DFT results

[HSEsol] CrS in P63/mmc, no. 194 (remark: not the ground state; doubtful; without LO-TO splitting): highest optical phonon frequency at Γ = 287 1/cm
[DFT-r2SCAN] Cd2SiO4 in P-3m1, no. 164 (remark: without LO-TO splitting): highest optical phonon frequency at Γ = 922 1/cm
[DFT-PBEsol] Ba2In2O5 in Ima2, no. 46, uniaxial ε_[100] = +2.4%, ε⊥ = 0 (remark: without LO-TO splitting): highest optical phonon frequency at Γ = 619 1/cm
[DFT-PBEsol] SO3 in Pnna (remark: without LO-TO splitting): highest optical phonon frequency at Γ = 934 1/cm
[DFT-r2SCAN] MnAu2Ga in Fm-3m, no. 225, +1.2% [110] uniaxial strain (remark: without LO-TO splitting): highest optical phonon frequency at Γ = 167 1/cm
[PET-OMAD-S (machine-learned potential)] CdHg3ZnTe5 in R3m, no. 160 (remark: without LO-TO splitting): highest optical phonon frequency at Γ = 181 1/cm
[DFT-PBEsol] Nb2V3Fe in R-3m, no. 166, (0001)-plane biaxial strain: -1.5% (remark: without LO-TO splitting): highest optical phonon frequency at Γ = 416 1/cm
[DFT-PBEsol] Ru2Ge in Fm-3m, no. 225 (remark: without LO-TO splitting): highest optical phonon frequency at Γ = 281 1/cm
[DFT-PBEsol] CaAgP in P63/mmc, no. 194 (remark: without LO-TO splitting): highest optical phonon frequency at Γ = 275 1/cm
[DFT-HSE06] Cu2GaZn3 in P-4m2, no. 115 (remark: without LO-TO splitting): highest optical phonon frequency at Γ = 212 1/cm
[DFT-r2SCAN] Cu3Au-type VPt3 (remark: without LO-TO splitting): highest optical phonon frequency at Γ = 187 1/cm
[SevenNet-l3i5 (machine-learned potential)] Sr2CaInN3 in P4/mmm, no. 123 (remark: without LO-TO splitting): highest optical phonon frequency at Γ = 599 1/cm
[DFT-PBEsol] ZrMo2O8 in C2/c, no. 15, -2.25% [001] uniaxial strain (remark: without LO-TO splitting): highest optical phonon frequency at Γ = 1001 1/cm
[DFT-PBEsol] AlBiO3 in C2/m, no. 12 (remark: without LO-TO splitting): highest optical phonon frequency at Γ = 638 1/cm
[MACE-MPA-0 (machine-learned potential)] Pt4Cu in I4/mmm, no. 139 (remark: without LO-TO splitting): highest optical phonon frequency at Γ = 204 1/cm
[r²SCAN+D3(BJ)] Lu2PbI2 in R-3m, no. 166 (remark: without LO-TO splitting): highest optical phonon frequency at Γ = 142 1/cm
[DFT (LDA)] rock-salt KCl in Fm-3m (remark: without LO-TO splitting): highest optical phonon frequency at Γ = 163 1/cm; vs measured: highest zone-centre phonon 145.4 cm⁻¹
[DFT-r2SCAN] LaAuTe in P4/nmm, no. 129 (remark: without LO-TO splitting): highest optical phonon frequency at Γ = 126 1/cm
[PET-OMAD-S (machine-learned potential)] ScGaN2 in P2/m, no. 10, (100)-plane biaxial strain: -2.4% (remark: without LO-TO splitting): highest optical phonon frequency at Γ = 698 1/cm
[SevenNet-l3i5+D3(BJ) (machine-learned potential)] GeGaSbSe in P3m1, no. 156 (remark: without LO-TO splitting): highest optical phonon frequency at Γ = 270 1/cm
[DFT-HSE06] CoZn3 in I4/mmm, on the lattice of CoPt3 (remark: without LO-TO splitting): highest optical phonon frequency at Γ = 185 1/cm
[SOGGA] TiMoP2 in P-3m1, no. 164 (remark: without LO-TO splitting): highest optical phonon frequency at Γ = 427 1/cm
[PET-MAD-S 1.6 (machine-learned potential)] Hf3TaAl2C2 in P3m1 (remark: without LO-TO splitting): highest optical phonon frequency at Γ = 616 1/cm
[PET-OMat-S (machine-learned potential)] Sr2InTaO6 in Fm-3m, no. 225, using the Sr2FeTaO6 cell parameters (remark: without LO-TO splitting): highest optical phonon frequency at Γ = 988 1/cm
[MACE-MPA-0 (machine-learned potential)] BaSrCa2P2O in I4mm, no. 107, -1% [001] uniaxial strain (remark: without LO-TO splitting): highest optical phonon frequency at Γ = 373 1/cm
[DFT (LDA)] CaSiF6 in Fm-3m, on the lattice of CaTiF6 (remark: without LO-TO splitting): highest optical phonon frequency at Γ = 653 1/cm
[DFT-PBEsol] YVO4 in I41/amd, no. 141, (001)-plane biaxial strain: -3% (remark: without LO-TO splitting): highest optical phonon frequency at Γ = 941 1/cm; vs measured: unstrained YVO4 (I41/amd): highest zone-centre phonon 891 cm⁻¹ (powder, FT-Raman)
[DFT-PBEsol] Mg3Zn2Se2Te3 in R3m, no. 160 (remark: without LO-TO splitting): highest optical phonon frequency at Γ = 317 1/cm
[DFT-r2SCAN] AlNbO4 in I-4m2, no. 119, (001)-plane biaxial strain: -1% (remark: without LO-TO splitting): highest optical phonon frequency at Γ = 738 1/cm
[DFT-r2SCAN] Fr6H2BrCl3 in Cm, no. 8, (100)-plane biaxial strain: -1.5% (remark: without LO-TO splitting): highest optical phonon frequency at Γ = 562 1/cm
[DFT-r2SCAN] Sc3O4Br in P4/mmm (remark: without LO-TO splitting): highest optical phonon frequency at Γ = 617 1/cm
[DFT-HSE06] ScNb2Mn3 in P4/mmm, at 2 GPa (remark: doubtful: the run may have ended in a false, metastable or unconverged electronic or spin state; without LO-TO splitting): highest optical phonon frequency at Γ = 300 1/cm